Calculated properties

1. Li$_3$FeO$_4$ (space group I-43m, cubic): r²SCAN+U mean atomic volume 8 Å³/atom
2. Ti$_3$Sn$_2$O$_8$ (space group R-3m, rhombohedral): derived from HSE06, and from the study of doping limits (r²SCAN+rVV10, against HSE06's band edges) separation of the n-type and p-type Fermi-level pinning energies 0.81 eV
3. BiVO$_5$ (space group C2/c, monoclinic): DFT-r2SCAN mean atomic volume 16 Å³/atom
4. CuVMo$_3$S$_8$ (space group Pnma, orthorhombic): DFT-r2SCAN B$_0$ 69 GPa
5. SnNb$_2$O$_6$(100) surface (space group C2/c, monoclinic), against: water: band alignment (HSE06, as a correction to r²SCAN+rVV10) HER driving force of conduction-band electrons at pH 7 from HSE06 1.00 eV, E(O₂/H₂O) − E$_V$ (HSE06, pH 7) 0.22 eV, min(HER margin, OER margin) at pH = 7 (HSE06, most stable surface) 0.22 eV
6. Ag$_2$MgI$_4$ (space group I-4, tetragonal): r²SCAN+rVV10 calculated band-gap energy 2.8 eV
7. TaTe$_2$ (space group P-62c, hexagonal): r²SCAN+rVV10 (remark: the magnetic order is undecided) max. atomic moment 0.44 μ_B, μ_0M_s 0.00 T, unsigned degree of spin polarisation at E$_F$ 0.00 %, magnetic energy difference ΔE = E$_{other}$ − E$_{FM}$ (lowest-energy other order) -1 meV per magnetic atom
8. BaSrCuH$_4$F (space group Ama2, orthorhombic): r²SCAN+rVV10 enthalpy of formation -1.2 eV per atom
9. Hg$_3$ZnS$_4$ (space group I-42m, tetragonal): DFT-HSE06 enthalpy of formation -0.4 eV per atom
10. ZnHfN$_2$ (space group Pm, monoclinic): DFT-r2SCAN B$_0$ 184 GPa
11. hP16-WB3 (space group P63/mmc), (10-11) surface: DFT-r2SCAN workfunction 5.7 eV
12. Sr$_6$WO$_6$F$_6$ (space group R-3, rhombohedral): DFT-HSE06 calculated band-gap energy 5.1 eV
13. Cu$_{16}$Al$_{16}$Si$_4$O$_{41}$ (space group Cm, monoclinic): r²SCAN+U+rVV10 interlayer slip barrier per unit area 2.68 meV Å⁻², barrier height for layer gliding (at the higher-barrier gap where there are two) 2.68 meV Å⁻²
14. WCl$_2$F$_2$ (space group Immm, orthorhombic): r²SCAN+rVV10 calculated band-gap energy 0.3 eV
15. CsCl-type MnHg (space group Pm-3m, cubic): DFT-r2SCAN magnetization M 0.0 μ_B/atom
16. LuHO (space group F-43m, cubic): an estimate of Ce³⁺'s light (r²SCAN+U ΔSCF and a learned potential's force constants, scaled to measurement) estimated Ce³⁺ 5d→4f emission energy 2.13 eV